First-principles data

Hg2PoS (F-43m) by r2SCAN+rVV10 → ΔH_f 0.0 eV/atom
Sn5In3Li3 (P-43m, No. 215) by HSEsol → volume per atom 26 Å3/atom
YMn2GeSi (I4mm) by r2SCAN → volume per atom 17 Å3/atom
Cr3Te4 (C2/m, No. 12) by r2SCAN → maximum on-site magnetic moment 3.57 μB, saturation magnetization 0.66 T, abs(P(E_F)) 99 %, ferromagnetic stabilization energy relative to the lowest competing magnetic order 30 meV per magnetic atom [observed: ordered moment 2.68 μB (monoclinic, single crystal, for Cr, 3 K, field-dependent magnetization M(H)), saturation moment per atom 0.986 μB (monoclinic)]
SnCF8 (P2_1/c, No. 14) by r2SCAN+rVV10 → density 3.69 g/cm^3, formation energy ΔE_cp relative to the most competing phases 11 meV atom⁻¹, cohesive energy per atom 4.17 eV/atom
lead(IV) oxide (P-3m1, No. 164) by HSE06 → calculated energy band gap 1.3 eV [observed: PbO2 (β, P42/mnm): optical gap 1.7 eV]
iron trifluoride (P2_1/m, No. 11) by r2SCAN+U → shear modulus G 38 GPa, Young's modulus E 78 GPa
GaIr2RuMn4(114) (I-4m2, No. 119) by r2SCAN → E_vac − E_F 4.7 eV
CdNa4OF4 (P4/mmm, No. 123) by r2SCAN → shear modulus G 40 GPa, Young's modulus E 100 GPa
MnGeO4 (Pmn2_1, No. 31) by r2SCAN → maximum on-site magnetic moment 2.42 μB, saturation magnetization 0.00 T, ferromagnetic stabilization energy relative to the lowest competing magnetic order -30 meV per magnetic atom
AlSb (F-43m), (331) surface by r2SCAN+rVV10 (remark: may be polar) → surface energy 1.0 J/m2
AlLaGeS5 (P2_1/c, No. 14) by r2SCAN+rVV10 → density 3.48 g/cm^3, cohesive energy per atom 4.74 eV/atom
AgFeF5 (P-1) by r2SCAN+U → ΔH_f -2.1 eV/atom
NbTeF2 (C2/m) by r2SCAN+rVV10 (remark: the magnetic order is undecided) → maximum on-site magnetic moment 0.07 μB, saturation magnetization 0.02 T, abs(P(E_F)) 18 %
Os4NiWSc2B2 (P4/mbm, No. 127), plane: (0 0 1), along: 1 0 0 by PBEsol → theoretical shear strength 29.9 GPa, γ at τ_max 25 %
HfScAuO5 (P2_1, No. 4) by r2SCAN → ΔH_f -2.7 eV/atom
RbNaLiMn3P3 (P4mm) by the RPA on the spins' coupling (on r2SCAN+U's orbitals) → energy of antiparallel relative to parallel spins in the random phase approximation -438 meV per magnetic atom
ThLuO3F (R-3m, No. 166) by r2SCAN → density 9.63 g/cm^3, formation energy ΔE_cp relative to the most competing phases 38 meV atom⁻¹, cohesive energy per atom 7.41 eV/atom
Cr7Ge (C2/m) by r2SCAN → volume per atom 13 Å3/atom
MoTiZn2N4 (Pm, No. 6) by r2SCAN → density 6.17 g/cm^3, cohesive energy per atom 4.71 eV/atom
RuMg2SrH8 (P-3m1, No. 164) by r2SCAN → volume per atom 10 Å3/atom
Na7BiSn2O10 (C2), start: HSE06 by GW (G0W0 from HSE06) → calculated energy band gap 3.4 eV
Ca3AsP (R3c, No. 161) by r2SCAN → volume per atom 30 Å3/atom
FeRuP3 (Cmc21) by r2SCAN+rVV10 → total magnetic moment per atom 0.0 μ_B/atom